First-principles data

We ran DFT (LDA) on MgCd2ZnO4 (R3m, #160) and found that its mean atomic volume is 13.6 Å³/atom.
When CuAlI4 (I-4, #82) is calculated with hybrid DFT (HSE06), the mean atomic volume is 40.3 Å³/atom.
When TiSi3C4 (P3m1) (+0.8% uniaxial strain along [1-100]) is calculated with DFT-PBEsol, the mean atomic volume is 11.0 Å³/atom.
When AlSb (P42/mnm, #136) is calculated with optB88-vdW, the mean atomic volume is 31.8 Å³/atom. As measured, AlSb (F-43m) has a volume of 28.86 Å³/atom (diffraction).
We ran revPBE0 on CdZn3S3Te (Cm, #8) (-1.5% uniaxial strain along [100]) and found that its mean atomic volume is 23.7 Å³/atom.
We ran DFT-PBEsol on NiGe (Pmmn, #59) and found that its mean atomic volume is 12.8 Å³/atom. When NiGe (Pnma) is measured, the volume is 13.40 Å³/atom (diffraction).
When epsilon-TaN (P-62m, #189) (-0.8% biaxial strain in the (0001) plane) is calculated with TM, the mean atomic volume is 11.2 Å³/atom. Experiment gives unstrained TaN (P-62m) a volume of 11.34 Å³/atom (diffraction).
When Zr3C2 (P-3m1) is calculated with PET-MAD-S 1.6 (machine-learned potential), the mean atomic volume is 16.0 Å³/atom.
We ran DFT (r2SCAN) on Lu3TaN4 (Cmmm, #65) and found that its mean atomic volume is 12.3 Å³/atom.
When Hg5S2Se3 (Imm2, #44) is calculated with PET-MAD-S 1.6 (machine-learned potential), the mean atomic volume is 28.3 Å³/atom.
When SrMg2Zr3N6 (C2/m, #12) is calculated with DFT (LDA), the mean atomic volume is 12.2 Å³/atom.
When TaWMo4 (Cmmm, #65) (-2% biaxial strain in the (010) plane) is calculated with DFT (r2SCAN), the mean atomic volume is 15.6 Å³/atom.
When Ni2AgAl3 (P4/mmm) is calculated with PET-OMat-S (machine-learned potential), the mean atomic volume is 13.5 Å³/atom.
When TlSbTe2 (R3m) is calculated with DFT (LDA), the mean atomic volume is 32.4 Å³/atom. Experimentally, TlSbTe2 (R-3m) has a volume of 32.93 Å³/atom (diffraction).
When Pt2SnPb (P-6m2, #187) is calculated with hybrid DFT (HSE06), the mean atomic volume is 21.0 Å³/atom.
When SbSBr (C2/m) (at 8 GPa) is calculated with MACE-MPA-0+D3(BJ) (machine-learned potential), the mean atomic volume is 22.4 Å³/atom. In the lab, SbSBr (Pnma) at ambient pressure shows a volume of 26.01 Å³/atom (diffraction).
When layered LiCoO2 (R-3m, #166) is calculated with PET-MAD-S 1.6+D3(BJ) (machine-learned potential), the mean atomic volume is 7.9 Å³/atom. Measurements on it find a volume of 8.06 Å³/atom (diffraction).
When Nb3Ta4Mo (P4/mmm, #123) is calculated with DFT-PBEsol, the mean atomic volume is 17.2 Å³/atom.
We ran DFT (LDA) on In2Ga3SbAs4 (R3m, #160) and found that its mean atomic volume is 25.5 Å³/atom.
We ran mBEEF on Ga2AlN3 (Imm2, #44) (-1% biaxial strain in the (001) plane) and found that its mean atomic volume is 10.9 Å³/atom.
We ran GFN1-xTB (tight binding) on WMo2S5Se (P3m1) (remark: doubtful: it relaxed to a cell whose proportions differ from the given one's by over 8%) and found that its mean atomic volume is 17.5 Å³/atom.
When ZnWN2 (P63/mmc, #194) (-2.25% biaxial strain in the (10-10) plane) is calculated with DFT-PBEsol, the mean atomic volume is 9.5 Å³/atom.
When Zn (C2/m) is calculated with HISS, the mean atomic volume is 15.0 Å³/atom. In experiments on Zn (P63/mmc), the volume is 15.21 Å³/atom (diffraction).
When Fe6SiGe2 (P-62m, #189) is calculated with DFT (r2SCAN), the mean atomic volume is 12.2 Å³/atom.